According to BEEF-vdW, CdI2-type vanadium dichloride (P-3m1) has a V/N of 23 Å³ per atom.
According to PBE, orthorhombic osmium diboride (Pmmn) has a V/N of 9 Å³ per atom. When OsB2 (Pmmn) is measured, the volume is 9.14 Å³/atom (diffraction).